Calculated properties

| formula | space group | theory | remark | result | lab value |
|---|---|---|---|---|---|
| L12 ErPt3 | - | MS2 | - | lattice constant a 4.028 Å | a = 4.052 Å (diffraction) |
| ZrSiS | P4/nmm | vdW-DF3-opt2 | - | elastic constant C33 228 GPa; elastic constant C44 88.7 GPa; elastic constant C66 132 GPa | - |
| Bi12TiO20 | I23 | r²SCAN | - | volume 16.2 Å³/atom | volume 16.09 Å³/atom (293 K, diffraction) |
| GdH2NO5 | No. 4 | r2SCAN+rVV10 | in its own antiferromagnetic order | magnetic moment 0.00 μB/atom | - |
| CeRhAs | Pnma | HSE06 | - | theoretical band gap 0.00 eV | - |
| Fe2MnSi | Fm-3m | r2SCAN+D4 | - | formation energy -0.21 eV/atom | - |
| cubic perovskite strontium titanium trioxide | - | revPBE | - | isotropic shear modulus 104 GPa; isotropic Young's modulus 256 GPa; isotropic Poisson's ratio 0.234; elastic constant C11 292 GPa; elastic constant C12 93.9 GPa; elastic constant C13 93.9 GPa | shear modulus 115 GPa, Young's modulus 267 GPa, Poisson's ratio 0.23, C11 317.6 GPa (cubic perovskite, single crystal, 295 K), C12 103 GPa (cubic, single crystal, 298 K, adiabatic) |
| IrS2 (iridium disulphide) | No. 62 | BEEF-vdW, with its ensemble's spread | - | formation energy -0.36 eV/atom | formation enthalpy -140 kJ/mol (298 K, thermochemical tables) |
| spinel Cr2Se4Zn | - | GGA-PBE | - | formation energy -0.59 eV/atom | - |
| AlC3Nb4 | No. 194 | rev-vdW-DF2 | - | isotropic shear modulus 149 GPa; isotropic Young's modulus 366 GPa; isotropic Poisson's ratio 0.225; elastic constant C11 431 GPa; elastic constant C12 127 GPa; elastic constant C13 134 GPa | shear modulus 127 GPa, Young's modulus 306 GPa, Poisson's ratio 0.2 (413 MAX phase) |
| Ag2CrO4 (disilver chromate) | No. 62 | BEEF-vdW | - | formation energy -1.12 eV/atom | formation enthalpy -732 kJ/mol (298 K) |
| HfRh | No. 221 | HSEsol | - | spin moment of Rh 0.28 μB | - |